compound & symmetry & case & theory & result & experimental value \\
\hline
Bi2S5 & Ama2 & - & HSE06 hybrid DFT & calculated Eg (direct) 1.32 eV & - \\
hexagonal zinc telluride & P63mc & - & HSEsol & calculated band gap 2.27 eV & ZnTe (P63mc): band gap = 2.3 eV (nanostructure, micro-photoluminescence of single nanowires at room temperature) \\
TaW12ReS28 & Pm & - & r2SCAN with independent particles and HSE06's gap & spread of the absorption onset energy E_onset between polarisations 0.57 eV; ε∞ (IPA) 10.78; photovoltaic efficiency limit for an absorber thickness of 500 nm 11.3 %; optical absorption coefficient α at 589 nm 0.13 per μm & - \\
In2AlN3 & Cmc21 & - & HSE06 hybrid DFT & a-axis lattice thermal conductivity at 300 K (BTE, HSE06) 47.70 W/mK; BTE-calculated LTC along the b axis at 300 K using HSE06 54.31 W/mK; HSE06 lattice thermal conductivity κ_lat in the c direction at 300 K from the phonon Boltzmann equation 56.37 W/mK; κ-weighted median phonon MFP (HSE06, BTE, 300 K) 403.2 nm; directionally averaged lattice thermal conductivity κL of the isotopically pure crystal at 300 K from the HSE06 phonon BTE 53.09 W/mK; τ_4ph⁻¹/τ_tot⁻¹ for heat-carrying phonons at T = 300 K (HSE06, Boltzmann equation) 3.6 % & - \\
Tl2Pd3Se4 & P21/c & - & HSE06 hybrid DFT & volume 23.2 Å3/atom & - \\
VRuIr6 & Fm-3m & - & r2SCAN meta-GGA & highest magnetic moment on any atom 0.68 μ_B; μ_0M_s 0.06 T; absolute DOS spin polarization at EF 1 %; energy advantage of parallel spin alignment over the best alternative arrangement 20 meV per magnetic atom & - \\
Ba6SrYb2Al6O18 & R-3m & - & r2SCAN, harmonic & lowest Γ-point optical phonon frequency (r2SCAN, negative if imaginary) 43 cm^-1; r2SCAN maximum zone-center phonon frequency without the nonanalytic correction 908 cm^-1; minimum r2SCAN phonon frequency at cell-doubling zone-boundary points (negative if imaginary) 45 cm^-1; softest unstable phonon frequency calculated with the r2SCAN functional (negative, or 0 if there is none) 0 cm^-1; phonon cutoff frequency from r2SCAN 917 cm^-1; mean vibrational frequency from the r²SCAN functional 333 cm^-1 & - \\
K4BeP14 & P1 & - & LAK & density 1.94 g/cm³; E_compound − E_competing phases 49 meV atom⁻¹ & - \\
GdMnCu4 & Cmmm & (1 1 0) surface & r2SCAN meta-GGA & surface formation energy 1.41 J/m^2 & - \\
PbGa2O4 & Pnma & - & DFT (PBEsol) & volume 13.8 Å3/atom & PbGa2O4 (P1): volume = 15.07 Å³/atom (diffraction) \\
Ti6MnFe14Si7 & R3 & - & r2SCAN meta-GGA & density 7.01 g/cm³; E_compound − E_competing phases 40 meV atom⁻¹; energy of cohesion 5.07 eV/atom; density of states at the Fermi level 0.28 per eV per atom & - \\
PbCdSiS4 & Pnma & - & r2SCAN+rVV10 & E_form -0.76 eV/atom & - \\